Compound & Symmetry & Case & observed & Theory & Remark & Result \\
\hline
PtSnSe & Pca2$_1$, #29 & - & - & DFT (r2SCAN) & - & lowest optical phonon at the zone centre (negative if imaginary) 81.85 cm⁻¹; mean lattice thermal conductivity at 300 K 9.603 W/(m K); mean lattice thermal conductivity at 300 K with a single isotope of each element 9.781 W/(m K) \\
VRhSb & F$\bar{4}$3m, #216 & - & - & MACE-MPA-0 (machine-learned potential) & - & lowest optical phonon at the zone centre (negative if imaginary) 144.9 cm⁻¹ \\
Ta2NiAl3 & P63/mmc & - & - & EAM (force field) & doubtful: it relaxed to a cell whose proportions differ from the given one's by over 8% & lowest optical phonon at the zone centre (negative if imaginary) -63.48 cm⁻¹ \\
GaAl$_3$N$_4$ & P3m1, #156 & at 10 GPa & - & DFT (PBEsol) & - & lowest optical phonon at the zone centre (negative if imaginary) 128.8 cm⁻¹; mean lattice thermal conductivity at 300 K 173.1 W/(m K); lattice thermal conductivity across the c axis at 300 K 213.3 W/(m K); lattice thermal conductivity along the c axis at 300 K 92.83 W/(m K); mean lattice thermal conductivity at 300 K with a single isotope of each element 180.9 W/(m K) \\
CoPdCu2In & P3m1 & - & - & PET-OMat-S (machine-learned potential) & not the ground state & lowest optical phonon at the zone centre (negative if imaginary) 73.92 cm⁻¹ \\
TiNiIrAl & F$\bar{4}$3m, #216 & at 8 GPa & - & DFT (PBEsol) & - & lowest optical phonon at the zone centre (negative if imaginary) 140.4 cm⁻¹ \\
Ba2La2InGa3Al4 & I4mm & - & - & DFT (r2SCAN) & - & lowest optical phonon at the zone centre (negative if imaginary) 64.37 cm⁻¹ \\
stannite CuZn$_2$GaSe$_4$ & I$\bar{4}$2m, #121 & - & - & DFT (r2SCAN) & - & lowest optical phonon at the zone centre (negative if imaginary) 68.24 cm⁻¹; mean lattice thermal conductivity at 300 K 9.406 W/(m K); lattice thermal conductivity across the c axis at 300 K 9.162 W/(m K); lattice thermal conductivity along the c axis at 300 K 9.893 W/(m K); mean lattice thermal conductivity at 300 K with a single isotope of each element 9.585 W/(m K) \\
Cu$_4$Zr$_2$Se$_3$S$_3$ & Cm, #8 & biaxially strained by -4.5% in the (001) plane & - & DFT (r2SCAN) & - & lowest optical phonon at the zone centre (negative if imaginary) 31.86 cm⁻¹ \\
LaAuIn$_5$ & P4/mmm, #123 & - & - & SevenNet-l3i5 (machine-learned potential) & - & lowest optical phonon at the zone centre (negative if imaginary) 34.83 cm⁻¹ \\
β-MoSi2 & P6222 & +5.4% shear strain between [1-100] and [0001] & - & DFT (PBEsol) & - & lowest optical phonon at the zone centre (negative if imaginary) 192.0 cm⁻¹ \\
α-cristobalite GeO2 & P41212 & +2.25% uniaxial strain along [100], other dimensions held & unstrained GeO2 (P42/mnm): electronic permittivity 4.4 (along c); unstrained GeO2 (amorphous): refractive index 1.607 (at 589 nm) & DFT (PBEsol) & - & lowest optical phonon at the zone centre (negative if imaginary) 66.89 cm⁻¹; mean electronic relative permittivity 2.945; long-wavelength refractive index (mean over directions) 1.716 \\
La2Au3Cu & Pmm2 & - & - & DFT (PBEsol) & - & lowest optical phonon at the zone centre (negative if imaginary) 46.90 cm⁻¹ \\
Hf$_2$SnS$_4$Se$_2$ & Cm, #8 & - & - & rVV10 & - & lowest optical phonon at the zone centre (negative if imaginary) 43.28 cm⁻¹ \\
La$_2$GaCoO$_6$ & R$\bar{3}$, #148 & - & - & hybrid DFT (HSE06) & - & lowest optical phonon at the zone centre (negative if imaginary) 50.42 cm⁻¹ \\
VRu$_2$ & Immm, #71 & biaxially strained by -1.6% in the (100) plane & - & DFT (PBEsol) & - & lowest optical phonon at the zone centre (negative if imaginary) 100.3 cm⁻¹ \\
Ti2MoPt & Fm-3m & on the lattice of Hf2MoPt & - & DFT (PBEsol) & - & lowest optical phonon at the zone centre (negative if imaginary) 125.6 cm⁻¹ \\
beryllium dicarbide & P4$_2$/mnm, #136 & - & - & r²SCAN+rVV10 & - & lowest optical phonon at the zone centre (negative if imaginary) -444.6 cm⁻¹ \\
ZrSn$_2$Se$_4$Te$_2$ & P3m1, #156 & +1.5% biaxial (0001) strain at constant perpendicular cell length & - & rVV10 & - & lowest optical phonon at the zone centre (negative if imaginary) 13.92 cm⁻¹ \\
PdCu$_4$In & F$\bar{4}$3m, #216 & - & - & DFT (PBEsol) & - & lowest optical phonon at the zone centre (negative if imaginary) 75.90 cm⁻¹; electron-phonon coupling constant λ 0.320; electrons' mean free path at 300 K 10.81 nm \\
YCu3Al2 & P6/mmm & - & - & PET-OMat-S (machine-learned potential) & - & lowest optical phonon at the zone centre (negative if imaginary) 41.59 cm⁻¹ \\
ZrAl3-type Pd$_3$In & - & biaxially strained by +2% in the (100) plane & - & hybrid DFT (HSE06) & - & lowest optical phonon at the zone centre (negative if imaginary) 86.99 cm⁻¹ \\
Ga4NP3 & Pmm2 & - & - & GFN1-xTB (tight binding) & - & lowest optical phonon at the zone centre (negative if imaginary) 80.76 cm⁻¹ \\
BaSrMg$_4$In$_2$Ga$_2$ & Amm2, #38 & - & - & DFT (PBEsol) & - & lowest optical phonon at the zone centre (negative if imaginary) 62.14 cm⁻¹ \\